* Ba2Bi2O5 [P2_1/c, No. 14], under biaxial strain of +1.2% in the (001) plane: PBE atomic volume 20.0 A^3/atom
* AlCuNbRu [Pmmm, No. 47], +2.4% (001) biaxial strain, out-of-plane dimension fixed: r2SCAN average nearest-neighbor distance 2.692 Å, d_min(Al–first shell) 2.692 Å, maximum distance from Al to its first-shell neighbors 2.713 Å
* cubic BaO3Ti [Pm-3m, No. 221]: PBE (remark: doubtful) direction-averaged hole mass m_h (harmonic mean) 1.146 m₀
* C4Ge2Si3Sn3 [P3m1, No. 156]: PET-MAD-S 1.6 (machine-learned potential) enthalpy of formation 0.47 eV atom⁻¹
* CHf2N [P4/mmm, No. 123]: rev-vdW-DF2 N(E) within ~0.2 eV of E_F 0.222 states/eV per atom, mean carrier speed at the Fermi energy 8.934 10⁵ m/s
* In2STe [P2_1/m, No. 11]: PET-OMat-S (machine-learned potential) (remark: doubtful) enthalpy of formation -0.36 eV atom⁻¹
* PbCdS2 [R3m]: SevenNet-l3i5 (machine-learned potential) atomic volume 30.9 A^3/atom
* delta-MoN [P6_3mc, No. 186]: LDA N(E) within ~0.4 eV of E_F 0.402 states/eV per atom
* B1 CTi: r2SCAN enthalpy of formation -1.03 eV atom⁻¹ [measured: formation enthalpy = -43.9 kcal/mol (B1, 298 K)]
* AsClGa2 [Pmn2_1, No. 31]: WC direction-averaged hole mass m_h (harmonic mean) 0.623 m₀
* CoFe3Ni2 [P4/mmm, No. 123]: MEAM (force field) C44 85.36 GPa, isotropic Poisson ratio (VRH) 0.344, aggregate compressional wave velocity V_P 5.791 km/s, transverse acoustic velocity v_T in polycrystalline form 2.821 km/s, Debye temperature derived from elastic moduli 418.4 K
* Cu2TiW [Pmm2, No. 25]: r2SCAN theoretical band-gap energy 0.00 eV
* BSiSnZr6 [P-6, No. 174]: PBEsol enthalpy of formation -0.60 eV atom⁻¹
* As2In5Sb3 [I-4m2, No. 119]: PET-OMat-S (machine-learned potential) atomic volume 33.7 A^3/atom
* CGeLi4O6 [C2, No. 5]: r2SCAN atomic volume 9.8 A^3/atom
* Fe2MnNi9 [P4/mmm, No. 123], +2.25% (001) biaxial strain, out-of-plane dimension fixed: MEAM (force field) E_strain 13.48 meV/atom, mean biaxial stress (tension positive) 8.067 GPa
* hexagonal CoS: rSCAN (remark: doubtful: it includes the strain energy of another functional's geometry) enthalpy of formation -0.31 eV atom⁻¹ [measured: formation enthalpy = -80.8 kJ/mol (298 K)]
* Ga4InN5 [R-3m, No. 166], under biaxial strain of +0.5% in the (0001) plane: HSEsol theoretical direct band gap 2.081 eV [measured: Ga4InN5 (alloy, P63mc): band gap = 2.66 eV (film, 45 nm, band-edge photoluminescence peak)]
* HfSSe [P3m1]: PBE+D3(BJ) cell parameter a 3.661 Å, c lattice constant 5.934 Å, crystal density 6.979 g/cc, average nearest-neighbor distance 2.583 Å
* MoSeTe, 2D sheet, in-plane ε_xx = ε_yy = +1.5%: PBE E_strain 4.981 meV/atom, average in-plane stress σ_2D (+ tensile, − compressive) 1.646 N/m
* C2SiTa [P6_3mc, No. 186]: PBE enthalpy of formation 0.06 eV atom⁻¹
* HfO8Zr3 [Amm2, No. 38], at 10 GPa: WC (remark: doubtful) direction-averaged hole mass m_h (harmonic mean) 1.173 m₀
* AlGa2N3 [P3m1, No. 156]: PBEsol theoretical direct band gap 2.302 eV [measured: AlGa2N3 (alloy, P63mc): band gap = 4.09 eV (film, photoluminescence peak)]
* MoS2Te2W [P3m1, No. 156]: HSE06 theoretical band-gap energy 0.63 eV
* CaCdIP [Pmm2, No. 25], at 1 GPa: PBE (remark: without LO-TO splitting) highest-frequency Γ mode without LO–TO splitting 334 cm^-1
* AlNaSi [P4/nmm, No. 129]: PW91 (remark: doubtful) N(E) within ~0.2 eV of E_F 0.130 states/eV per atom
* O6Pb2SnTi [P4/mmm, No. 123], at 4 GPa: PBEsol volumetric change -2.139 %
* PbAl2ZrO6 [R32]: LDA effective mass of electrons 1.27 m₀
* GeC [P-6m2]: PBEsol enthalpy of formation 1.51 eV atom⁻¹
* CaHfO6PbTi [Pm, No. 6], at 6 GPa: LAK (remark: doubtful: the cells may differ in a second way, such as a distortion that only some of them made, so their differences needn't come from the stated change) effective mass of electrons 0.90 m₀
* CNNbTa [P3m1, No. 156], uniaxially strained by +1% along [1-100]: PBEsol N(E) within ~0.2 eV of E_F 0.509 states/eV per atom, mean carrier speed at the Fermi energy 3.725 10⁵ m/s
* Hf2O8TiZr [C222, No. 21]: PBEsol atomic volume 13.3 A^3/atom